DFT results

At the DFT (PBEsol) level, Ta₄B₃P (space group R3̄m, no. 166) (remark: without LO-TO splitting) shows an ω_max(Γ) of 666 1/cm.

According to SevenNet-0 (machine-learned potential), PbCd₂SeTe₂ (space group P3m1, no. 156) (remark: without LO-TO splitting) has an ω_max(Γ) of 146 1/cm.

According to PET-MAD-S 1.6 (machine-learned potential), CsMgBiBr6 (space group P-31c) (remark: without LO-TO splitting) has an ω_max(Γ) of 250 1/cm.

According to DFT (PBEsol), BaLa2Pt (space group R-3m) (remark: without LO-TO splitting) has an ω_max(Γ) of 123 1/cm.

According to PET-OMat-S (machine-learned potential), MgIrNiIn intermetallic (space group F4̄3m, no. 216) (remark: without LO-TO splitting) has an ω_max(Γ) of 280 1/cm.

According to MACE-MPA-0 (machine-learned potential), NaSeO4 (space group P-1) (remark: without LO-TO splitting) has an ω_max(Γ) of 836 1/cm.

According to PET-MAD-S 1.6 (machine-learned potential), Cd₂ZnS₂Se (space group P3m1, no. 156) (at 3 GPa) (remark: without LO-TO splitting) has an ω_max(Γ) of 323 1/cm.

According to PET-OMat-S (machine-learned potential), Sr3CuMoO6 (space group C2/c) (remark: without LO-TO splitting) has an ω_max(Γ) of 632 1/cm.

According to SevenNet-0 (machine-learned potential), rubidium praseodymium telluride (RbPrTe₂) (space group R3̄m, no. 166) (remark: without LO-TO splitting) has an ω_max(Γ) of 115 1/cm.

According to DFT (PBEsol), W2Mo5Co (space group Pmmm) (remark: without LO-TO splitting) has an ω_max(Γ) of 269 1/cm.

According to hybrid DFT (HSE06), Ti4SnSiN2 (space group P-6m2) (remark: without LO-TO splitting) has an ω_max(Γ) of 575 1/cm.

At the rVV10 level, C₁₈H₁₀Cl₂ (space group P1̄, no. 2) (at 2 GPa) (remark: without LO-TO splitting) shows an ω_max(Γ) of 3134 1/cm.

According to DFT (PBEsol), Au2Pb (space group Fd-3m) (-1.5% biaxial strain in the (001) plane, other dimensions held) (remark: without LO-TO splitting) has an ω_max(Γ) of 200 1/cm.

At the PET-OMat-S (machine-learned potential) level, Ag8Al (space group I4/mmm) (remark: without LO-TO splitting) shows an ω_max(Γ) of 172 1/cm.

At the PET-OMat-S (machine-learned potential) level, ZnMoO4 (space group Cmcm) (remark: without LO-TO splitting) shows an ω_max(Γ) of 863 1/cm. When ZnMoO4 (P2/c) is measured, the highest zone-centre phonon is 878 cm⁻¹ (powder, FT-Raman).

At the MACE-MPA-0+D3(BJ) (machine-learned potential) level, zinc aluminum zirconium nitride (ZnAl₂ZrN₄) (space group Pm, no. 6) (remark: without LO-TO splitting) shows an ω_max(Γ) of 727 1/cm.